YPdTe (F-43m); r2SCAN+rVV10; density ρ 7.45 g/cm^3; formation energy ΔEcp relative to the most competing phases 313 meV per atom; cohesive energy of the solid 4.78 eV per atom; DOS(EF) 0.64 per eV per atom
magnesium-doped c-GaN with a doping level of 10^16.5 cm⁻³, grown in 10^−1 bar of hydrogen at 960 °C (anion share 1) and post-annealed at 800 °C; VASP (PBEsol with hybrid band edges) (remark: hydrogen from H2 or its compound with the anion, whichever gives it the lower chemical potential); acceptor level measured from the valence-band edge 0.127 eV
KLiS (P4/nmm); r²SCAN; total magnetic moment per atom 0.00 Bohr magnetons per atom
LaThNi4 (F-43m); r²SCAN; average volume per atom 16.1 Å3/atom
AcThNi4 (P4/nmm); r²SCAN; ΔEf -0.28 eV per atom
4H polytype of SiC containing 10^20 Al dopant atoms/cm³ after 2100 °C growth in a 10^−4 bar hydrogen ambient with anion share 1 followed by annealing at 1600 °C; HSE06 with charged-cell correction (remark: hydrogen from H2 or its compound with the anion, whichever gives it the lower chemical potential); acceptor level measured from the valence-band edge 0.213 eV
MoSBr (F-43m); r²SCAN; ΔEf -0.93 eV per atom
4H-lead iodide; DD-RSH-CAM with spin-orbit coupling; calculated energy band gap 2.59 eV [lab value: PbI2 (P63mc): band gap = 2.39 eV (film, differential reflectance)]